DFT results

Crystal; Space group; Case; Theory; Volume [Å³/atom]; measured
Sc4RuCo; I422; -; PET-OMat-S (machine-learned potential); 19; -
hafnium silicate; I-4m2; -; PBEsol; 23; HfSiO4 (I41/amd): volume = 10.73 Å³/atom (diffraction)
Ag2CuSbSe4; I-42m; -; r2SCAN+D4; 25; -
Na2SrSiO4; I-42m; -; MACE-MPA-0 (machine-learned potential); 14; -
PbAg2Se2; I4/mmm; -; LDA; 21; -
Fr6S2IBr; P-6m2; -; PET-MAD-S 1.6 (machine-learned potential); 55; -
rhodium; P63/mmc; (0001)-plane biaxial strain: +2%; PBEsol; 14; unstrained Rh (Fm-3m): volume = 13.75 Å³/atom (diffraction)
TiRuAgPt; Pmmm; -; TPSS; 15; -
K2NiF4-type strontium orthotitanate; -; -; r2SCAN+D3(BJ)-ATM; 13; volume = 13.58 Å³/atom (diffraction)
GaCuO2; C2/m; -; vdW-DF-C09; 11; GaCuO2 (R-3m): volume = 11.32 Å³/atom (diffraction)
HfRu2B2; I4/mmm; -; HSE06; 12; -
YAsO3; R3m; -; LDA; 17; -